Calculated properties

## hexagonal La2In (P63/mmc)
r2SCAN meta-GGA results
lattice constant a: 5.638 Å
lattice constant c: 7.163 Å
density: 6.614 g/cm³
mean distance to the nearest neighbour: 3.364 Å
measured: a = 5.636, c = 7.065 Å (powder)

## GaTeCl, sheet
r2SCAN meta-GGA results
lattice constant a: 4.118 Å
lattice constant b: 5.883 Å
mean distance to the nearest neighbour: 2.327 Å
height between the outermost atoms: 5.249 Å

## orthorhombic Nb2MoSi6 (C222), -2.25% isotropic strain within the (001) plane
r2SCAN meta-GGA results
lattice constant a: 4.610 Å
lattice constant b: 8.068 Å
lattice constant c: 6.605 Å
density: 6.087 g/cm³
mean distance to the nearest neighbour: 2.555 Å
shortest distance from Nb to its first shell of neighbours: 2.592 Å

## In4GaSb5 (Cm), +1.2% biaxial strain in the (001) plane
DFT (PBE) results
lattice constant a: 15.54 Å
lattice constant b: 4.702 Å
lattice constant c: 11.32 Å
density: 5.301 g/cm³
mean distance to the nearest neighbour: 2.815 Å
shortest distance from In to its first shell of neighbours: 2.871 Å

## rhombohedral Cs2AgV3F12 (R-3m)
PBE+U results
lattice constant a: 7.655 Å
lattice constant c: 18.88 Å

## hexagonal Ta7Co6B8 (P6/m)
DFT (PBE) results
lattice constant a: 8.893 Å
lattice constant c: 3.286 Å

## triclinic YTaBr2Cl6 (P1)
PBE+D3(BJ) results
lattice constant a: 6.332 Å
lattice constant b: 6.349 Å
lattice constant c: 7.537 Å
density: 3.637 g/cm³
mean distance to the nearest neighbour: 2.420 Å
shortest distance from Br to its first shell of neighbours: 2.530 Å

## TiTaAl4 (Amm2), -1% uniaxial strain along [010]
DFT (PBEsol) results
lattice constant a: 3.982 Å
lattice constant b: 3.859 Å
lattice constant c: 12.17 Å
density: 5.978 g/cm³
mean distance to the nearest neighbour: 2.703 Å
shortest distance from Ta to its first shell of neighbours: 2.717 Å

## 3R-AgInO2
DFT (PBEsol) results
lattice constant a: 3.275 Å
lattice constant c: 18.83 Å
density: 7.255 g/cm³
mean distance to the nearest neighbour: 2.093 Å
measured: a = 3.277, c = 18.878 Å (diffraction)

## rhombohedral ordered In0.25Ga0.75Sb (R3m)
DFT-LDA results
lattice constant a: 4.350 Å
lattice constant c: 42.66 Å
density: 5.780 g/cm³
mean distance to the nearest neighbour: 2.637 Å

## Si7Ge (P-43m)
r2SCAN meta-GGA results
lattice constant a: 5.465 Å
density: 2.739 g/cm³
mean distance to the nearest neighbour: 2.362 Å
shortest distance from Ge to its first shell of neighbours: 2.390 Å
longest distance from Ge to its first shell of neighbours: 2.390 Å

## trigonal TiSnS3Se (P3m1)
PBE+D3(BJ) results
lattice constant a: 3.558 Å
lattice constant c: 11.57 Å
density: 4.473 g/cm³
mean distance to the nearest neighbour: 2.517 Å
shortest distance from Se to its first shell of neighbours: 2.591 Å
longest distance from Se to its first shell of neighbours: 2.591 Å